First-principles data

formula & symmetry & case & functional & remark & result & measured \\
\hline
rock-salt hafnium nitride & - & - & AM05 & - & cell volume per atom 11.3 A^3/atom & volume = 11.53 Å³/atom (diffraction) \\
Al$_4$NiPt$_3$ & R3, #146 & biaxially strained by +1% in the (0001) plane & DFT-r2SCAN & without LO-TO splitting & ω$_{max}$(Γ) 360 1/cm & - \\
alpha-PbO2-type germanium dioxide & - & - & GW (G0W0@PBE) & - & theoretical band-gap energy 3.20 eV & GeO2 (amorphous): optical gap = 5.63 eV \\
SnZnCu$_2$SSe$_3$ & Cm, #8 & biaxially strained by +1% in the (001) plane & DFT-PBEsol & - & unit cell dimension a 7.958 Å; b-axis length 8.011 Å; c-axis lattice parameter 6.803 Å; calculated density 5.469 g/cc; average nearest-neighbour interatomic distance 2.352 Å; minimum first-shell coordination distance d$_{min}$ of Sn 2.484 Å & - \\
ZrS$_2$ (zirconium disulfide) & I4$_1$/amd, #141 & - & PBE+D3(BJ) & - & ΔH$_f$ -1.55 eV/atom & ZrS2 (hexagonal, P-3m1): formation enthalpy = -577.4 kJ/mol (298 K) \\
MoTi & Cmmm, #65 & biaxially strained by -1% in the (001) plane & DFT-PBE & - & distance from titanium to the furthest atom in its first coordination sphere 3.172 Å; strain component in the direction normal to (001) 1.128 % & - \\
NbTiO$_4$ & Cmmm, #65 & - & DFT-PBE & - & lowest zone-centre optic mode frequency (negative when imaginary) 117.4 1/cm & - \\
γ′-GaNi$_3$ & - & - & DFT-r2SCAN & - & cell volume per atom 11.1 A^3/atom & - \\